compound; symmetry; case; method; remark; result; experiment
Be₂ZnCdSe₄; Pm; -; r²SCAN+D3(BJ)-ATM; -; static permittivity 8.9; -
CaSn₂Sb; P4/mmm; -; MS-B86bl; -; volume 27.1 Å³ per atom; -
Na₂InGaTe₄; I4̄; -; WC; -; mean electron mass 0.19 electron masses; -
ZnCdSn₃O₈; Cm; uniaxial strain ∥ [010]: +0.5%; DFT-HSE06; -; calculated smallest direct gap 2.982 eV; -
SrCa₅Ga₄As₈; C2; -; DFT-PBEsol; -; mean electron mass 0.31 electron masses; -
AgCuGa₂; Pmm2; -; WC; doubtful: it includes the strain energy of another functional's geometry; energy of formation 0.02 eV per atom; -
ZnIn₄P₄S; R3m; -; DFT-r2SCAN; without LO-TO splitting; top optical phonon 359 cm⁻¹; -
Bi₂OS₂; Ibam; +1.5% [100]/[001] shear strain; DFT-PBEsol; -; "mean electronic relative permittivity 14.98; long-wavelength refractive index (mean over directions) 3.870"; -
Ta3Nb3Ir2; R32; -; DFT-r2SCAN; -; volume 17.0 Å³ per atom; -
Mg₃Au₄Sn; Im3̄m; -; revTPSS; -; calculated band gap 0.00 eV; -
Be₅SSe₄; R3m; -; r²SCAN-L; -; hole mass (harmonic mean over directions) 0.435 m_e; -
B3NP2; Imm2; +1.2% uniaxial strain along [001]; DFT-PBEsol; -; volume 9.6 Å³ per atom; -
AlGa₃N₂As₂; P3m1; -; MACE-MPA-0 (machine-learned potential); -; energy of formation -0.18 eV per atom; -
TaW2MoAs4; Pmm2; -; optB88-vdW; -; volume 16.9 Å³ per atom; -
ThCr2Si2-type LaCo2Si2; I4/mmm; -; r²SCAN+rVV10; -; density of states within about 0.2 eV of the Fermi level 0.588 states/eV per atom; -
Y₂CBr₂; R3̄m; +2.4% [112̄0]/[0001] shear strain; rVV10; -; "energy relative to the unstrained cell 0.456 meV/atom; shear stress 0.252 GPa"; -
Hf3ZrC4; Pm-3m; -; vdW-DF-cx; doubtful: it includes the strain energy of another functional's geometry; energy of mixing from ZrC and HfC in the Fm-3m structure 2.193 meV/atom; -
HfVSe₂Te₂; P2/m; with the lattice vectors of HfZrSe₂Te₂; HSE06+D3(BJ); -; calculated band gap 0.00 eV; -
TaNb3AsBi3; Pmm2; +1.2% uniaxial strain along [010]; DFT-PBEsol; -; "density of states within about 0.2 eV of the Fermi level 0.289 states/eV per atom; energy relative to the unstrained cell 0.923 meV/atom; uniaxial stress, positive in tension 1.069 GPa"; -
Ta₂AlCo₅; C222; +2.4% strain along [100], no Poisson relaxation; DFT-r2SCAN; -; "density of states within about 0.2 eV of the Fermi level 0.550 states/eV per atom; spin polarisation near the Fermi level -34.62 %; largest spin moment on one atom 1.606 μB; energy relative to the unstrained cell 7.156 meV/atom; uniaxial stress, positive in tension 7.608 GPa"; -
Rb₂BaCd₂O₄; C2/m; -; DFT-PBEsol; -; "shear modulus (Hill average) 21.25 GPa; Young's modulus (Hill average) 55.06 GPa; Poisson's ratio (Hill average) 0.295; longitudinal speed of sound in a polycrystal 3.708 km/s; transverse speed of sound in a polycrystal 1.998 km/s"; -
Al2In2N2PAs; Cm; -; PET-OMat-S (machine-learned potential); -; energy of formation -0.24 eV per atom; -
In₂GaAs₂Sb; P3m1; uniaxial strain ∥ [0001]: +0.8%; DFT (LDA); -; density of states within about 0.2 eV of the Fermi level 0.069 states/eV per atom; -
NaZnSb; P63/mmc; -; DFT-PBEsol; -; volume 25.5 Å³ per atom; NaZnSb (P4/nmm): volume = 24.61 Å³/atom (diffraction)